Computed values

MnFe5Ni6 (space group P4/mmm), -1% biaxial strain in the (001) plane
functional: MACE-MPA-0 (machine-learned potential)
average volume per atom: 11 A^3/atom

α-LiAlO2, +1.5% (0001) biaxial strain
functional: PBEsol
average volume per atom: 8 A^3/atom
experimental value: unstrained LiAlO2 (P41212): volume = 10.52 Å³/atom (diffraction)

Al1 In2 P3 (space group P-3m1)
functional: PET-OMAD-S (machine-learned potential)
average volume per atom: 19 A^3/atom

siderite (FeCO3) (space group R-3c)
functional: PBE
remark: not the ground state
average volume per atom: 10 A^3/atom
experimental value: volume = 9.75 Å³/atom (diffraction)

Fe2 Mn1 Ni9 (space group P4/mmm), +3% (110) biaxial strain
functional: PBEsol
average volume per atom: 11 A^3/atom

Al8 Er1 In2 Mn2 (space group Cmcm)
functional: PBE
average volume per atom: 17 A^3/atom

tetragonal perovskite BaTiO3
functional: SevenNet-0+D3(BJ) (machine-learned potential)
average volume per atom: 13 A^3/atom
experimental value: volume = 12.86 Å³/atom (diffraction)

Ge1 Pd1 Pt1 Si1 (space group Pm), +2% (010) biaxial strain
functional: PBEsol
average volume per atom: 16 A^3/atom

InAlO3 (space group R32), +1.5% uniaxial strain along [0001]
functional: optB88-vdW
average volume per atom: 11 A^3/atom

As2 Ga3 P1 (space group Imm2)
functional: PBEsol
average volume per atom: 22 A^3/atom

B4 Co1 Fe1 Mn2 (space group Pm)
functional: LDA
average volume per atom: 8 A^3/atom

Al1 As1 B3 N3 (space group Imm2)
functional: GFN1-xTB (tight binding)
remark: doubtful: it relaxed to a cell whose proportions differ from the given one's by over 8%
average volume per atom: 11 A^3/atom

As1 Ga1 In3 P1 Sb2 (space group Pmm2), -1% [001] uniaxial strain
functional: PBE+D3
average volume per atom: 30 A^3/atom

Si13 Sn1 (space group R3)
functional: r2SCAN
average volume per atom: 21 A^3/atom

Mg4SnGeSi2O12 (space group P1), -1% biaxial strain in the (100) plane
functional: PBEsol
average volume per atom: 12 A^3/atom

Zr2Ta5C7 (space group C2/m), -1.6% uniaxial strain along [001]
functional: MACE-MPA-0 (machine-learned potential)
average volume per atom: 12 A^3/atom

Al1 Ga1 Sb2 (space group P3m1), -1.5% [11-20] uniaxial strain
functional: PET-MAD-S 1.6 (machine-learned potential)
average volume per atom: 29 A^3/atom

Pt2 Se6 Zr1 (space group P-3m1), -2% [1-100] uniaxial strain
functional: PBE+D3(BJ)
average volume per atom: 21 A^3/atom

Mg2SnSiO6 (space group R3), +2.25% biaxial strain in the (10-10) plane
functional: PBE
average volume per atom: 11 A^3/atom

AlVS4 (space group P-6m2)
functional: PBE+D3(BJ)
average volume per atom: 17 A^3/atom

Al4 Bi1 P2 Sb1 (space group Pmm2)
functional: PET-OMAD-S (machine-learned potential)
average volume per atom: 25 A^3/atom

As3 Mo4 P2 W1 (space group Cm), +1% (010) biaxial strain
functional: SevenNet-0 (machine-learned potential)
average volume per atom: 16 A^3/atom

Cd3Zn3S5Te (space group P3m1)
functional: Stillinger-Weber (force field)
average volume per atom: 24 A^3/atom

CoRhAl2 (space group P4/mmm), at 12 GPa
functional: PBEsol
average volume per atom: 12 A^3/atom

Cr1 Mo2 N6 Ta3 (space group C2/m), -0.75% (001) biaxial strain
functional: PET-OMat-S (machine-learned potential)
average volume per atom: 10 A^3/atom

KScNb2O6 (space group P4/mmm)
functional: PBE
average volume per atom: 13 A^3/atom

zinc-blende HgSe (space group F-43m)
functional: r2SCAN
average volume per atom: 30 A^3/atom
experimental value: volume = 27.98 Å³/atom (diffraction)

CuPt-ordered GaAlAs2, at 1.5 GPa
functional: MACE-MPA-0 (machine-learned potential)
average volume per atom: 23 A^3/atom

CoRuGeSi (space group Pm)
functional: PBE
average volume per atom: 14 A^3/atom

2H delafossite CuInO2
functional: PET-MAD-S 1.6 (machine-learned potential)
average volume per atom: 14 A^3/atom
experimental value: CuInO2 (R-3m): volume = 13.60 Å³/atom (diffraction)

Co2 Cr1 O6 Pd3 (space group C2/m), -0.75% (001) biaxial strain
functional: PET-OMat-S (machine-learned potential)
average volume per atom: 11 A^3/atom

O2 Si1 (space group Cm)
functional: MACE-MPA-0 (machine-learned potential)
average volume per atom: 19 A^3/atom
experimental value: volume = 18.43 Å³/atom (298 K, diffraction)